Computed values

| Formula | Space group | System | experiment | Functional | Remark | Mean atomic volume [A^3/atom] |
|---|---|---|---|---|---|---|
| SrHfZn$_2$ | P4/mmm | -2% uniaxial strain parallel to [001] | - | PBEsol | - | 21.1 |
| K$_2$PbSnI$_6$ | P4/mmm | - | - | PET-OMat-S (machine-learned potential) | - | 50.2 |
| Y$_3$BiO$_4$Se$_2$ | Amm2 | (010)-plane biaxial strain: +1% | - | r2SCAN+rVV10 | - | 17.9 |
| AlB5N3P3 | Amm2 | - | - | GFN1-xTB (tight binding) | doubtful: it relaxed to a cell whose proportions differ from the given one's by over 8% | 13.2 |
| CdMg$_4$S$_4$Te | R3m | (0001)-plane biaxial strain: +2% | - | PET-OMAD-S+D3(BJ) (machine-learned potential) | - | 24.4 |
| LiICl$_2$ | R$\bar{3}$m | 1.5 GPa | - | PBE+D3(BJ) | - | 27.6 |
| NaTl-type LiCd | Fd-3m | - | - | AM05 | - | 18.1 |
| NbWCr2N2 | P4/nmm | -0.75% biaxial strain in the (100) plane | - | MACE-MPA-0 (machine-learned potential) | - | 10.9 |
| Ru$_2$PtNiSi$_4$ | Pm | - | - | PET-OMat-S (machine-learned potential) | - | 13.7 |
| HfO2 | P42/nmc | - | HfO2 (P21/c): volume 11.53 Å³/atom (diffraction) | PBEsol | - | 10.9 |
| Bi$_2$RuFeO$_6$ | C2/m | 4.5 GPa | - | PET-OMat-S (machine-learned potential) | - | 12.5 |
| PbSi$_4$CGe$_4$ | R3m | - | - | rev-vdW-DF2 | - | 20.9 |
| ε-AuSn$_2$ | - | - | volume 23.72 Å³/atom (diffraction) | PET-MAD-S 1.6 (machine-learned potential) | - | 25.0 |
| Ti$_2$CN | R$\bar{3}$m | - | - | GFN1-xTB (tight binding) | - | 9.5 |
| SrHf$_7$ | Pmm2 | (001)-plane biaxial strain: +2.25% | - | SevenNet-0 (machine-learned potential) | doubtful: it relaxed to a cell whose proportions differ from the given one's by over 8% | 25.0 |
| WGeSi | Cm | - | - | MACE-MPA-0 (machine-learned potential) | - | 14.4 |